SevenNet-l3i5 (machine-learned potential) run on Mo3Cu2 (I4/mmm) (remark: doubtful: it relaxed to a cell whose proportions differ from the given one's by over 8%) finished: lowest optical phonon at the zone centre (negative if imaginary) = 107.4 cm⁻¹
HSE06 run on double perovskite TaLa2NaO6, +0.75% shear strain between [010] and [100] finished: mean distance to the nearest neighbour = 2.096 Å, shortest distance from Na to its first shell of neighbours = 2.319 Å, longest distance from Na to its first shell of neighbours = 2.399 Å
HSEsol run on tetragonal InCuAg (I4mm) finished: volume = 16 Å³ per atom
LDA run on AgAlTe2 (P-4m2) (remark: without LO-TO splitting) finished: highest zone-center phonon = 344 cm⁻¹
PBEsol run on rhombohedral ScAuO2 (R-3m) finished: bulk modulus = 150 GPa
HSE06 run on monoclinic Cd5S4Se (Cm), +4.5% uniaxial strain along [010] finished: longest distance from S to its first shell of neighbours = 2.579 Å, mean transverse strain = -1.627 %
r²SCAN+D3(BJ) run on BiSbSe2Te (P21/m), at 3 GPa finished: lattice constant a = 7.124 Å, lattice constant b = 4.112 Å, lattice constant c = 9.806 Å, density = 7.340 g/cm³, mean distance to the nearest neighbour = 2.814 Å
LDA run on monoclinic BiLi3Se3S (Cm) finished: volume = 23 Å³ per atom
LDA run on orthorhombic Zn2Pd4TiTa (Cmmm) (remark: doubtful: it includes the strain energy of another functional's geometry) finished: formation energy = -0.5 eV per atom
HSE06 run on rhombohedral BiLiS2 (R-3m), +1.5% biaxial strain in the (0001) plane, other dimensions held finished: calculated band gap = 2.0 eV
HSE12s run on Zn3CoN (P4/mmm), +2% uniaxial strain along [001] finished: calculated band gap = 0.0 eV
HSE06 run on tetragonal AgAu2Nb (P4/mmm) finished: calculated band gap = 0.0 eV
HSE06 run on orthorhombic MnW3 (Cmmm) (remark: doubtful) finished: formation energy = 0.2 eV per atom
PET-OMAD-S (machine-learned potential) run on orthorhombic Al2PtIr (Cmme) finished: volume = 14 Å³ per atom
PBEsol+DMFT run on orthorhombic TiSe2 (Pbca) finished: largest lasting moment of a d shell in the paramagnet = 0.062 μB, largest instantaneous moment of a d shell = 1.491 μB
r²SCAN+D3(BJ) run on rhombohedral NbTe2 (R3m) (remark: without LO-TO splitting) finished: highest zone-center phonon = 239 cm⁻¹; vs lab value: NbTe2 (monoclinic distorted 1T, C2/m): highest zone-centre phonon 254.1 cm⁻¹ (Raman spectroscopy)
PET-OMat-S (machine-learned potential) run on B3 AlP, +4.5% shear strain between [110] and [001] finished: energy relative to the unstrained cell = 8.003 meV/atom, shear stress = 2.733 GPa
r2SCAN run on orthorhombic NiIrW2 (Pmm2), +1.5% uniaxial strain along [100] (remark: without LO-TO splitting) finished: highest zone-center phonon = 227 cm⁻¹
PBEsol run on InBi (P4/nmm) finished: lattice constant a = 4.896 Å, lattice constant c = 4.871 Å, density = 9.211 g/cm³, mean distance to the nearest neighbour = 3.130 Å, shortest distance from In to its first shell of neighbours = 3.130 Å, longest distance from In to its first shell of neighbours = 3.811 Å; vs lab value: a = 5.015, c = 4.78 Å
WC run on In3As2 (R-3m) finished: density of states within about 0.2 eV of the Fermi level = 0.371 states/eV per atom
r²SCAN+SOC run on trigonal PbCd3STe3 (P3m1) finished: electron effective mass = 0.37 electron masses
r²SCAN+rVV10 run on cubic GaPd (Pm-3m) finished: density of states within about 0.4 eV of the Fermi level = 0.333 states/eV per atom
LDA run on ZrGe (Cmcm) finished: density of states within about 0.2 eV of the Fermi level = 0.319 states/eV per atom, mean Fermi velocity = 4.406 10⁵ m/s
MACE-MPA-0 (machine-learned potential) run on monoclinic In3ZrHf2Mg6 (C2/m), at 4 GPa (remark: without LO-TO splitting) finished: highest zone-center phonon = 265 cm⁻¹
B3LYP run on tetragonal InSc2N3 (I4/mmm), +1.5% biaxial strain in the (001) plane finished: calculated band gap = 2.1 eV
PET-OMAD-S+D3(BJ) (machine-learned potential) run on cubic ZrBa6S8 (Fm-3m) finished: longitudinal speed of sound in a polycrystal = 4.402 km/s, transverse speed of sound in a polycrystal = 2.449 km/s, elastic Debye temperature = 258.8 K
r2SCAN run on orthorhombic SnAl2O5 (Cmcm) (remark: doubtful) finished: hole mass (harmonic mean over directions) = 1.569 m_e
HSE06 run on monoclinic Cu2Ge3O8 (C2/m) (remark: not the ground state; doubtful: two programs disagree under PBEsol) finished: β of the conventional cell = 101.3 °
r2SCAN run on ilmenite TiNiO3 (R-3), +1.5% uniaxial strain along [1-100] (remark: not the ground state) finished: lowest optical phonon at the zone centre (negative if imaginary) = 192.9 cm⁻¹
PBEsol run on monoclinic Tl2CaBr4 (C2/m) finished: hole mass (harmonic mean over directions) = 1.029 m_e, shear modulus (Hill average) = 7.72 GPa, Young's modulus (Hill average) = 19.30 GPa, Poisson's ratio (Hill average) = 0.250, longitudinal speed of sound in a polycrystal = 2.054 km/s
r²SCAN-L run on orthorhombic Cd3Mg2S4Se (Imm2), +1.5% biaxial strain in the (001) plane finished: calculated smallest direct gap = 1.919 eV
LDA run on monoclinic Fe9Ge (C2/m), at 5 GPa finished: density of states within about 0.2 eV of the Fermi level = 0.895 states/eV per atom, spin polarisation near the Fermi level = -2.61 %, largest spin moment on one atom = 2.345 μB